DFT results

CdZnS2 (11-20) (P3m1, trigonal), film 3.9 angstroms in thickness
functional: PBEsol
surface energy per unit area: 0.3 J/m^2

InGaPSb (Pmm2, orthorhombic), neutral phosphorus on the antimony site, biaxial ε∥ = -1.6%, (001) plane in the ordered lattice's basis, cell size 32 atoms, μi at pure-element values
functional: SevenNet-0 (machine-learned potential)
formation energy: -0.3 eV

hafnium disulphide (P63/mmc, hexagonal), 2D slab, 2L
functional: HSE06
computed electronic band gap: 1.4 eV
measured: bulk HfS2 (hexagonal): band gap 2.0 eV (indirect)

VReSi4 (C2/m, monoclinic)
functional: PBE
shortest interatomic distance: 2.534 Å

manganese dichloride (Ccce, orthorhombic), copper substituting for manganese, on 1 of 8 sublattice sites
functional: PBE+D3(BJ)
cell parameter a: 5.247 Å
lattice parameter b: 5.263 Å
cell length c: 10.65 Å
average of the 4 shortest interatomic distances from the doping site: 2.284 Å
atomic volume change ΔΩ/Ω0: -1.640 %

Fe3Co2 (R-3m)
functional: PBE
E_f: 0.0 eV/atom

Al5As4Sb (I-4m2, tetragonal)
functional: MACE-MPA-0 (machine-learned potential)
remark: without LO-TO splitting
maximum zone-center phonon frequency (no LO-TO splitting): 344 cm-1

NaCl-type cadmium(II) selenide (110), film 4.0 angstroms in thickness
functional: r²SCAN
ionisation energy: 5.4 eV
measured: CdSe (wurtzite, P63mc): ionisation energy 6.62 eV ((110) face, photothreshold)

RbC2N3, (100)-oriented slab, t ≈ 9 Å, outermost N atoms replaced with As
functional: GLLB-SC
computed electronic band gap: 3.8 eV

delafossite CuInO2 (R-3m), neutral In vacancy, 28-atom cell, from the pure elements
functional: PBEsol
formation energy: 5.6 eV

hcp scandium (P63/mmc, hexagonal)
functional: r2SCAN+rVV10
V/N: 25 Å³ per atom
measured: volume 25.00 Å³/atom (diffraction)

Zn6SeTe5 (100) (C2, monoclinic), film 12.7 angstroms in thickness
functional: SevenNet-0+D3(BJ) (machine-learned potential)
surface energy per unit area: 0.4 J/m^2

Al5P3As2 (100) (Imm2, orthorhombic), film 3.9 angstroms in thickness
functional: HSEsol
ionisation energy: 6.4 eV

α-sodium metaaluminate (11-20) (R-3m, rhombohedral), film 7.2 angstroms in thickness
functional: optB86b-vdW
conduction band minimum below the vacuum level: 2.3 eV

VWN2 (P-6m2, hexagonal)
functional: PBEsol
E_f: -0.9 eV/atom

AgBiPCl, 2D slab, +1% in-plane biaxial strain
functional: HSE06
computed widest DOS gap near the Fermi level EF: 0.610 eV
computed gap between the highest occupied and lowest unoccupied levels: 0.610 eV

tetragonal thallium indium telluride
functional: r²SCAN
computed electronic band gap: 0.9 eV
measured: band gap 0.86 eV (indirect)

HfVSe4 (P21/c, monoclinic)
functional: r²SCAN
magnetic moment per atom: 0.2 μB/atom

Zr2CSi (Pmc21)
functional: r²SCAN
density of electronic states g(E) within roughly 0.4 eV on either side of the Fermi level: 0.283 states/eV per atom

NaPt3B (P6/mmm), neutral B interstitial, 30-atom cell, from the pure elements
functional: r²SCAN
formation energy: -0.1 eV

SnGeC2Si8 (Cm, monoclinic)
functional: PBE
V/N: 18 Å³ per atom

SnGe (0001) (R-3m, rhombohedral), H-passivated thin film, t = 21.2 Å
functional: PBE+D3(BJ)
remark: doubtful
density of electronic states g(E) within roughly 0.2 eV on either side of the Fermi level: 0.022 states/eV per atom

Co3Au (Pm-3m, cubic)
functional: EAM (force field)
bulk elastic modulus: 174 GPa

Li4BaSe2I2 (P4/mmm, tetragonal)
functional: PBE
cell parameter a: 4.861 Å
cell length c: 11.68 Å